DFT (r2SCAN) predicts that ZrGeO4 (space group I-4m2) has an average electron effective mass of 0.59 mₑ.

PET-OMAD-S (machine-learned potential) gives monoclinic CdInLaTeSe<sub>2</sub> (space group Pm, monoclinic) an enthalpy of formation of -0.9 eV per atom.

r2SCAN+rVV10 predicts that orthorhombic Hf<sub>2</sub>InYO<sub>7</sub> (space group Imma, orthorhombic) has a cell volume per atom of 13 Å3/atom.

WC predicts that YSc3O6 (space group R-3) (remark: doubtful) has a harmonic average of the effective mass of holes over crystal directions of 2.189 mₑ.

MACE-MPA-0 (machine-learned potential) gives Pr2SeH4 (space group R-3m) an enthalpy of formation of -1.0 eV per atom.

TASK gives monoclinic SnCdMg<sub>4</sub>S<sub>6</sub> (space group P2/m, monoclinic) (in the Mg<sub>4</sub>CdZnS<sub>6</sub> lattice) a harmonic average of the effective mass of holes over crystal directions of 0.611 mₑ.

PBEsol+DMFT gives rhombohedral FeCr<sub>3</sub>V<sub>2</sub> (space group R-3m, rhombohedral) a largest persistent d-electron local moment in the paramagnet of 0.445 μ_B, a maximum equal-time d-shell moment of 1.937 μ_B and a mass enhancement m*/m of 1.382.

MACE-MPA-0 (machine-learned potential) predicts that Ca2Pd2Zn (space group Immm) has an enthalpy of formation of -0.7 eV per atom.

In the lab, unstrained ZnSe (wurtzite, P63mc) shows a band gap of 2.8 eV (300 K, direct). evGW0@r2SCAN predicts that wurtzite ZnSe (-0.75% strain applied along the [1-100] axis) has a computed energy band gap of 2.7 eV.

DFT-PBEsol gives Zr3TiSb4 (space group P-6m2) (P-6m2 order with 0% unlike pairs) a DOS near E<sub>F</sub> (about ±0.4 eV) of 0.535 states/eV per atom and an E − E(P3m1 ordering) of 0.843 meV/atom.

SevenNet-0 (machine-learned potential) predicts that Ni4AgSn (space group C2/m) has a Voigt–Reuss–Hill shear modulus of 32.41 GPa, a Young's modulus (Voigt–Reuss–Hill average) of 90.14 GPa, a Hill-averaged Poisson ratio of 0.391, a longitudinal sound velocity v<sub>l</sub> (polycrystalline) of 4.378 km/s, a speed of sound (shear waves, polycrystal) of 1.856 km/s and a Θ<sub>D</sub> (elastic) of 261.9 K.

DFT (r2SCAN) predicts that NaScS2 (space group P63/mmc) has a harmonic average of the effective mass of holes over crystal directions of 0.537 mₑ.

PET-OMat-S (machine-learned potential) predicts that rhombohedral Al<sub>2</sub>Mo<sub>5</sub>C<sub>3</sub> (space group R-3m, rhombohedral) has a cell volume per atom of 13 Å3/atom.

PET-OMat-S (machine-learned potential) predicts that tetragonal Cu<sub>6</sub>MnTa (space group P4/mmm, tetragonal) has a min. optical phonon freq. at Γ (imag. as negative) of -58.85 cm^-1.

DFT (r2SCAN) gives trigonal Al<sub>6</sub>Cu<sub>2</sub>RuPt (space group P3m1, trigonal) a volumetric mass density of 6.370 g/cc, a mean nearest-neighbour distance of 2.482 Å, an a of 4.170 Å, a cell length c of 10.13 Å and a mean bond length between the Ru site and its 11 nearest neighbours of 2.614 Å.

DFT (r2SCAN) predicts that Ga2BiO5 (space group C2/c) has a cell volume per atom of 12 Å3/atom.

PBEsol+DMFT gives tetragonal Ir<sub>3</sub>Ru<sub>13</sub> (space group P4/mmm, tetragonal) (in the Fe<sub>13</sub>Ir<sub>3</sub> lattice) a computed energy band gap of 0.0 eV.

DFT-PBEsol gives rhombohedral Si<sub>5</sub>C<sub>2</sub>Ge<sub>3</sub> (space group R3m, rhombohedral) a cell volume per atom of 16 Å3/atom.

SCAN+rVV10 predicts that Fe14CoPt (space group I4/mmm) (remark: doubtful: it includes the strain energy of another functional's geometry) has an enthalpy of formation of -0.1 eV per atom.

DFT (r2SCAN) predicts that cubic In<sub>4</sub>CdZn<sub>3</sub>La<sub>4</sub>Mg<sub>4</sub> (space group P-43m, cubic) has an enthalpy of formation of -0.4 eV per atom.

In experiments on GeSe (Pnma), the smallest direct gap is 1.15 eV (single crystal, room-temperature absorption). TM gives orthorhombic GeSe a computed E<sub>g</sub> (direct) of 0.918 eV.

SevenNet-l3i5 (machine-learned potential) gives Cs2SnF6 (space group Fm-3m) (remark: without LO-TO splitting) a maximum zone-center phonon frequency (no LO-TO splitting) of 514 cm^-1.

As measured, Cr2CuSe4 (Fd-3m) has a volume of 19.72 Å³/atom (293 K, diffraction). PET-OMat-S (machine-learned potential) gives spinel Cr<sub>2</sub>CuSe<sub>4</sub> a cell volume per atom of 20 Å3/atom.

TASK predicts that SnPS3 (space group R-3) has a computed E<sub>g</sub> (direct) of 2.524 eV.

DFT (r2SCAN) predicts that monoclinic BiNiF<sub>5</sub> (space group C2/c, monoclinic) (↑↑ spin arrangement) has a maximum local spin moment of 1.767 μ_B.

revTPSS gives orthorhombic Cu<sub>2</sub>Nb (space group Immm, orthorhombic) a computed energy band gap of 0.0 eV.

DFT (r2SCAN) predicts that tetragonal Sn<sub>2</sub>Ag<sub>2</sub>La (space group I4/mmm, tetragonal) has a cell volume per atom of 25 Å3/atom.

As measured, CrLiS2 (P-3m1) has an ordered moment of 2.26 μB (for Cr, by neutron scattering). AM05 predicts that monoclinic CrLiS<sub>2</sub> (space group C2/m, monoclinic) has a maximum local spin moment of 2.661 μ_B.

In the lab, FeSi (P213) shows a band gap of 0.05 eV (B20 (ε)). GW (G0W0 from PBE) gives ε-FeSi a computed energy band gap of 0.3 eV.

DFT-PBEsol gives trigonal CdGaCsCl<sub>6</sub> (space group P312, trigonal) a cell volume per atom of 31 Å3/atom.

OFR2 gives trigonal GaAl<sub>3</sub>Ba<sub>2</sub>O<sub>8</sub> (space group P3, trigonal) a cell volume per atom of 15 Å3/atom.

PBEsol+DMFT predicts that tetragonal NbK<sub>2</sub>Br<sub>4</sub>I<sub>2</sub> (space group I4/mmm, tetragonal) has a largest persistent d-electron local moment in the paramagnet of 0.948 μ_B and a maximum equal-time d-shell moment of 1.707 μ_B.